We ran DFT-PBEsol on K2BaSnO4 (space group C2/m) and found that its calculated band gap is 1.71 eV. When HfSnSe4 (space group P-3m1) is calculated with DFT (LDA), the calculated band gap is 0.16 eV. We ran DFT-PBE on PtTe (space group R-3m) and found that its calculated band gap is 0.00 eV. In the lab, it shows a band gap of 0 eV (a metal, no gap). When GeF4 (space group I4/mmm) (at 2 GPa) is calculated with HSE06@PBE, the calculated band gap is 6.25 eV. When Ga2TeSe (space group R3m) is calculated with SCAN, the calculated band gap is 0.56 eV. Experimentally, GaTe0.5Se0.5 (alloy, monoclinic, C2/m) has a band gap of 1.8 eV (nanostructure, photoluminescence). When Pt3Cu5 (space group P2/m) is calculated with DFT-PBE, the calculated band gap is 0.00 eV. We ran DFT-r2SCAN on CoNi2Cu2 (space group R3m) (-0.75% biaxial strain in the (0001) plane) and found that its calculated band gap is 0.00 eV. We ran revPBE on Si3Ge3N8 (space group Pm) and found that its calculated band gap is 3.17 eV. When wurtzite SiGe (space group P6_3mc) (+1.2% uniaxial deformation along [11-20]) is calculated with PBE0 (remark: doubtful: the step to a band edge, which was taken from another method's bands, may not hold here), the calculated band gap is 1.47 eV. Experiment gives Si0.5Ge0.5 (alloy, amorphous) an optical gap of 1.45 eV (film, hydrogenated a-Si,Ge:H, about 50 at.% Ge, glow discharge, Tauc plot). We ran HSE06@PBE on γ-In2S3 (space group P-3m1) (+1% biaxial strain in the (0001) plane) and found that its calculated band gap is 1.22 eV. In experiments on In2S3 (γ, P-3m1), the optical gap is 1.44 eV (300 K, Sb-doped, absorption). When ZrMoRu2N2 (space group P4mm) is calculated with DFT-PBE, the calculated band gap is 0.00 eV. When VSeO4 (space group P2_1/c) (spin polarisation off) is calculated with PBE0, the calculated band gap is 2.58 eV. When AlB7P8 (space group Pmm2) (at 2 GPa) is calculated with HSE06@PBE, the calculated band gap is 0.87 eV. We ran PBE+D3(BJ) on WMo3S7Se (space group P3m1) (-3% uniaxial deformation along [1-100]) and found that its calculated band gap is 0.67 eV. We ran DFT-PBE on Sc2GaAl (space group Cmmm) (+2.4% biaxial strain in the (100) plane, other dimensions held) and found that its calculated band gap is 0.00 eV. When GeBi3SbTe7 (space group P3m1) is calculated with HSE06@PBE, the calculated band gap is 0.77 eV. When wurtzite AlN (space group P63mc) is calculated with WC, the calculated band gap is 3.98 eV. Experiment gives it a band gap of 6.28 eV. We ran PBE0 on KAg2SbS4 (space group I-42m) and found that its calculated band gap is 2.02 eV. We ran DFT-PBE on Ba4AlSn3 (space group Pmm2) (+3.6% biaxial strain in the (001) plane) and found that its calculated band gap is 0.00 eV. We ran HSE06@PBE on LiInO2 (space group I41/amd) (+3% biaxial strain in the (001) plane) and found that its calculated band gap is 3.33 eV. Experimentally, unstrained LiInO2 (tetragonal, I41/amd) has a band gap of 4.0 eV (powder, UV-vis diffuse reflectance). When MgZn2S3 (space group Cm) (ordered variant in Cm) is calculated with PBEsol+D3(BJ), the calculated band gap is 2.43 eV. We ran DFT (LDA) on Mn3SSe2 (space group C2/m) (remark: doubtful: the gap is so narrow that the bands may be crossed or inverted) and found that its calculated band gap is 0.11 eV. We ran r2SCAN+rVV10 on Pb2HgSn2Te5 (space group P4mm) and found that its calculated band gap is 0.00 eV. When LiMnPO4 (space group I-4) is calculated with DFT-HSE06, the calculated band gap is 4.93 eV. We ran DFT-HSE06 on Pb3Zr2HfO9 (space group Pm) and found that its calculated band gap is 3.68 eV. We ran r2SCAN+D3(BJ) on LiICl2 (space group R-3m) (at 4.5 GPa) and found that its calculated band gap is 1.25 eV. When MgZnSe2 (space group P3m1) (+1% uniaxial deformation along [1-100]) is calculated with DFT-PBE, the calculated band gap is 1.51 eV. When ZrMoN2 (space group R-3m) (+1.8% [11-20]/[0001] shear strain) is calculated with DFT-PBE, the calculated band gap is 0.00 eV. When hexagonal GaS (under biaxial strain of +0.8% in the (0001) plane) is calculated with HSE06@PBE, the calculated band gap is 2.17 eV. Experiment gives unstrained GaS (P63/mmc) a band gap of 2.53 eV. We ran SCAN on CoPdNiSi6 (space group Imm2) (-0.8% uniaxial deformation along [010]) and found that its calculated band gap is 0.00 eV. When GaAlN2 (space group P3m1) ((0001) plane strained biaxially by +3%, remaining dimensions unchanged) is calculated with HSE06@PBE, the calculated band gap is 3.67 eV. When TiGe3O8 (space group C2/m) is calculated with HSEsol, the calculated band gap is 3.32 eV.